Computed values

PBE+U run on Mg3MnV8O16 [Cm] finished: net magnetic moment μ = 0.18 μB/atom
MACE-MPA-0 (machine-learned potential) run on LiTi2Te4 [Fd-3m] finished: formation energy from the elements = -0.75 eV per atom
LDA run on MnCuZnAl [P4mm], at 4 GPa finished: net magnetic moment μ = 0.56 μB/atom
r2SCAN run on antiperovskite La3AlN [Pm-3m] finished: computed bandgap = 0.00 eV
LDA run on InGaSSe, 2D sheet finished: E_vac − E_CBM = 4.58 eV
PBE run on Pb4C3Ge [P-43m] finished: density of states within about 0.2 eV of the Fermi energy = 0.204 states/eV per atom, Voigt–Reuss–Hill shear modulus = 31.73 GPa, isotropic Young's modulus in the Voigt–Reuss–Hill (VRH) scheme = 81.18 GPa, elastic tensor component C11 = 91.65 GPa, elastic tensor component C12 = 46.18 GPa, elastic tensor component C44 = 39.67 GPa
MACE-MPA-0 (machine-learned potential) run on Na2Li2OS [R3m] finished: mean atomic volume = 16.0 A^3/atom
PBEsol run on Cd6S3Se2Te [Cm], -0.5% uniaxial strain along [001] (remark: doubtful: the differences between the cells may be largely numerical noise or rounding) finished: directional harmonic mean hole mass ⟨1/mh*⟩⁻¹ = 0.225 m_0
PBEsol run on InGaNAs [Pm], +1% strain along [010], no Poisson relaxation finished: density of states within about 0.2 eV of the Fermi energy = 0.102 states/eV per atom, strain energy Es = 0.690 meV atom⁻¹, uniaxial normal stress (compression negative) = 1.337 GPa
LDA run on tetragonal BaTiO3 [P4mm] (remark: doubtful) finished: directional harmonic mean hole mass ⟨1/mh*⟩⁻¹ = 1.159 m_0
PBE run on AgCu3O2 [R-3m] finished: CBM effective mass = 0.83 m_0
CHGNet 0.3.0+D3(BJ) (machine-learned potential) run on 24R-ZnS [R3m], ε_[0001] = +1%, uniaxial finished: mean atomic volume = 19.6 A^3/atom; vs measured: unstrained ZnS (P63mc): volume 19.81 Å³/atom (diffraction)
HSE06@PBE run on TaNbO5 [Cm], -1.5% biaxial strain parallel to (001) finished: computed bandgap = 4.82 eV
r2SCAN0 run on Sc2AlN3 [I4/mmm], ε_[110] = +2%, uniaxial finished: computed smallest valence-to-conduction band gap at the same k-point = 2.540 eV
HSE06@PBE run on WMoTe4 [P-6m2], +1.6% biaxial strain parallel to (0001) finished: computed bandgap = 1.05 eV
LDA run on GeTe [P6_3/mmc] finished: mean atomic volume = 25.8 A^3/atom; vs measured: GeTe (Fm-3m): volume 27.27 Å³/atom (diffraction)
LDA run on Ge2SnSe2Te [I4/mmm] finished: mean atomic volume = 24.5 A^3/atom
GFN1-xTB (tight binding) run on dhcp Pd [P63/mmc] finished: lowest zone-center optical phonon frequency (negative if imaginary) = 36.52 cm⁻¹
SCAN run on InB3N3P [Pmm2] (remark: doubtful) finished: directional harmonic mean hole mass ⟨1/mh*⟩⁻¹ = 0.545 m_0
PET-MAD-S 1.6+D3(BJ) (machine-learned potential) run on NaSbBr2Cl2 [Pm], +2% biaxial strain parallel to (100) finished: mean atomic volume = 29.8 A^3/atom
TPSS run on W3HfSi5 [Cm] (remark: doubtful: it includes the strain energy of another functional's geometry) finished: formation energy from the elements = -0.28 eV per atom
GW (G0W0@PBE) run on cubic BaZrO3 finished: computed bandgap = 4.71 eV; vs measured: band gap 5.3 eV (cubic perovskite)
SevenNet-0 (machine-learned potential) run on CuGaO2 [P3m1] (remark: without LO-TO splitting) finished: highest optical phonon frequency at Γ = 563 cm⁻¹; vs measured: CuGaO2 (rhombohedral delafossite, R-3m): highest zone-centre phonon 729 cm⁻¹ (Raman spectroscopy)
LDA run on PtNiGeSi [Pm] (remark: doubtful: it includes the strain energy of another functional's geometry) finished: formation energy from the elements = -0.38 eV per atom